Computed values

Crystal & Space group & Case & Theory & Remark & Result & experimental value \\
\hline
orthorhombic Mg$_{3}$HgS$_{4}$ & #65 & - & hybrid DFT (HSE06) & - & V/N 19 Å^3/atom & - \\
tetragonal CuPt & #129 & - & DFT (r2SCAN) & - & electronic DOS in a window of about ±0.2 eV centered on the Fermi energy 0.717 states/eV per atom; average Fermi velocity 4.778 10⁵ m/s & - \\
tetragonal Mo$_{2}$IrNi & #123 & - & DFT (r2SCAN) & - & in-plane ρ$_{0}$ × λ (⊥ c) 7.925 10⁻¹⁶ Ω m²; ρλ product along [001] 12.16 10⁻¹⁶ Ω m² & - \\
trigonal SnZr$_{3}$CGe$_{3}$ & #156 & - & hybrid DFT (HSE06) & - & V/N 21 Å^3/atom & - \\
tetragonal lithium azide & #140 & - & DFT (LDA) & without LO-TO splitting & ω$_{max}$(Γ) 2139 cm-1 & LiN3 (C2/m): highest zone-centre phonon = 2092 cm⁻¹ (infrared-active asymmetric azide stretch) \\
hexagonal TiCoSi & #189 & +2.4% uniaxial deformation along [11$\bar{2}$0] & hybrid DFT (HSE06) & - & lowest optical phonon frequency at Γ (imaginary shown as negative) 76.34 cm-1 & - \\
AgCd2InS4 & I-42m & - & hybrid DFT (HSE06) & - & calculated bandgap energy 1.8 eV & - \\
monoclinic TlMgAlI$_{2}$Br$_{4}$ & #5 & - & TASK & doubtful & directional harmonic mean hole mass ⟨1/m$_{h}$*⟩⁻¹ 2.120 m₀ & - \\
cubic Rb$_{2}$NaIrO$_{6}$ & #225 & - & mBJ & - & electron effective mass 1.88 m₀ & - \\
cubic TiIrCoAl & #216 & - & TPSS & doubtful: it includes the strain energy of another functional's geometry & formation energy from the elements -0.8 eV per atom & - \\
cubic AgSnSb & #216 & uniaxially strained by +2.25% along [001], zero transverse strain & DFT (PBEsol) & without LO-TO splitting & ω$_{max}$(Γ) 108 cm-1 & - \\
Zn5Ga2S8 & I-4m2 & - & LMBJ & - & calculated minimum direct band gap 3.158 eV & - \\
rhombohedral Zn$_{5}$Se$_{4}$Te & #160 & - & hybrid DFT (HSE06) & - & lowest optical phonon frequency at Γ (imaginary shown as negative) 34.94 cm-1 & - \\
orthorhombic Ti$_{3}$TaNb$_{2}$Mn$_{3}$Ru$_{3}$ & #35 & - & PET-OMat-S (machine-learned potential) & - & K$_{0}$ 206 GPa & - \\
Ca3HfZr2Sb6 & Cm & - & DFT (LDA) & - & electronic DOS in a window of about ±0.4 eV centered on the Fermi energy 0.354 states/eV per atom & - \\
orthorhombic silver aluminum sulfide & #33 & - & DFT (r2SCAN) & - & formation energy from the elements -0.9 eV per atom & - \\